{"compound": "fluorite-type PtAl2", "space_group": "Fm-3m", "system": "-2.4% uniaxial strain along [001]", "method": "HSE06", "lowest optical-branch frequency at the BZ center (negative for an imaginary mode) [cm-1]": 238.3}
{"compound": "SnPb", "space_group": "No. 123", "method": "LAK", "volume [A^3/atom]": 33}
{"compound": "Sn3Ge2", "space_group": "No. 44", "system": "under an applied pressure of 1 GPa", "method": "PET-OMat-S (machine-learned potential)", "lowest optical-branch frequency at the BZ center (negative for an imaginary mode) [cm-1]": 35.45}
{"compound": "Hg3Se2Te", "space_group": "No. 156", "method": "Stillinger-Weber (force field)", "volume [A^3/atom]": 30}
{"compound": "YPdP", "space_group": "No. 194", "system": "biaxially strained by +3% in the (0001) plane", "method": "vdW-DF2", "remark": "doubtful", "N(E) within ~0.2 eV of E_F [states/eV per atom]": 0.291}
{"compound": "AlB4N5", "space_group": "No. 119", "system": "biaxially strained by -2.25% in the (001) plane", "method": "M06-2X", "calculated lowest direct bandgap [eV]": 8.368}
{"compound": "NaIrSe2", "space_group": "No. 164", "method": "TASK", "CBM effective mass [m0]": 0.40}
{"compound": "Ti3Mo3IrCu", "space_group": "R3", "method": "PET-MAD-S 1.6 (machine-learned potential)", "modulus of rigidity (Hill average) [GPa]": 82.35, "modulus of elasticity (Hill average) [GPa]": 214.8, "elastic modulus C11 [GPa]": 289.4, "elastic modulus C12 [GPa]": 126.9, "elastic modulus C13 [GPa]": 136.4, "elastic modulus C33 [GPa]": 269.6}
{"compound": "SrMg4S2O3", "space_group": "Cm", "method": "PBEsol", "remark": "doubtful: the cell and its end members may not have kept one structure", "enthalpy of mixing ΔH_mix from the C2/m end members SrMg4S5 and SrMg4O5 [meV atom⁻¹]": 107.9}
{"compound": "PbZn3SeTe3", "space_group": "No. 25", "method": "LDA", "E_f [eV/atom]": -0.3}
{"compound": "AcLuSe3", "space_group": "No. 63", "method": "HSE06", "lattice parameter a [Å]": 4.159, "lattice constant b [Å]": 13.29, "lattice constant c [Å]": 10.13, "calculated density [g/cm3]": 7.575, "average nearest-neighbor distance [Å]": 2.846}
{"compound": "fluorite-type LuH2", "space_group": "No. 225", "method": "rMS-RPBEl", "volume [A^3/atom]": 10, "measured": "volume 10.62 Å³/atom (diffraction)"}
{"compound": "TaNb3Se2", "space_group": "No. 99", "method": "PET-OMAD-S (machine-learned potential)", "remark": "doubtful: it includes the strain energy of another functional's geometry", "enthalpy of mixing ΔH_mix from the P4/nmm end members Ta2Se and Nb2Se [meV atom⁻¹]": -14.34}
{"compound": "TiCu2", "space_group": "No. 191", "method": "HISS", "N(E) within ~0.4 eV of E_F [states/eV per atom]": 0.545}
{"compound": "BaSn2N2", "space_group": "R-3m", "method": "LDA", "lowest optical-branch frequency at the BZ center (negative for an imaginary mode) [cm-1]": 72.85}
{"compound": "β-NbH", "method": "PBEsol", "calculated energy gap [eV]": 0.0}
{"compound": "Ti2NiAu", "space_group": "P4mm", "method": "HSE06", "volume [A^3/atom]": 15}
{"compound": "Ag2Al", "space_group": "No. 139", "method": "HSE06", "volume [A^3/atom]": 17}
{"compound": "SnGeSi6", "space_group": "No. 160", "method": "r2SCAN", "E_f [eV/atom]": 0.1}
{"compound": "InAl2N3", "space_group": "No. 119", "system": "under an applied pressure of 5 GPa", "method": "PBEsol", "remark": "without LO-TO splitting", "highest phonon wavenumber at q = 0 (without LO–TO splitting) [cm-1]": 736}
{"compound": "Pb4ZnSe2Te3", "space_group": "R3m", "method": "HSE06", "calculated lowest direct bandgap [eV]": 1.228}
{"compound": "HfZrCN", "space_group": "No. 109", "method": "PET-MAD-S 1.6 (machine-learned potential)", "lowest optical-branch frequency at the BZ center (negative for an imaginary mode) [cm-1]": 136.9}
{"compound": "CaCo2SiSb", "space_group": "No. 107", "system": "biaxially strained by -2.4% in the (001) plane", "method": "PBEsol", "remark": "without LO-TO splitting", "highest phonon wavenumber at q = 0 (without LO–TO splitting) [cm-1]": 415}
{"compound": "MoP2", "space_group": "No. 36", "system": "+6.75% shear, axes [001] and [010]", "method": "MACE-MPA-0 (machine-learned potential)", "E_strain [meV atom⁻¹]": 25.83, "stress in shear [GPa]": 8.592}
{"compound": "MnPd5", "space_group": "No. 65", "method": "PBEsol", "volume [A^3/atom]": 14}
{"compound": "HfW2NbSi4", "space_group": "No. 25", "method": "SCAN", "remark": "doubtful: it includes the strain energy of another functional's geometry", "E_f [eV/atom]": -0.1}
{"compound": "YScRhNi", "space_group": "F-43m", "method": "LDA", "volume [A^3/atom]": 17}
{"compound": "La3YS6", "space_group": "No. 156", "method": "r2SCAN", "volume [A^3/atom]": 26}
{"compound": "SiGeS2Se2", "space_group": "No. 164", "method": "TASK", "calculated energy gap [eV]": 0.2}
{"compound": "FrLuSe2", "space_group": "No. 194", "method": "PET-MAD-S 1.6 (machine-learned potential)", "modulus of rigidity (Hill average) [GPa]": 19.60, "modulus of elasticity (Hill average) [GPa]": 49.27, "elastic modulus C11 [GPa]": 65.72, "elastic modulus C12 [GPa]": 19.27, "elastic modulus C13 [GPa]": 16.37, "elastic modulus C33 [GPa]": 68.85}
{"compound": "CsAgPbF6", "space_group": "No. 149", "method": "SevenNet-l3i5 (machine-learned potential)", "E_f [eV/atom]": -2.0}
{"compound": "Ta2NbSb", "space_group": "Ama2", "method": "optB88-vdW", "remark": "doubtful: it includes the strain energy of another functional's geometry", "E_f [eV/atom]": -0.1}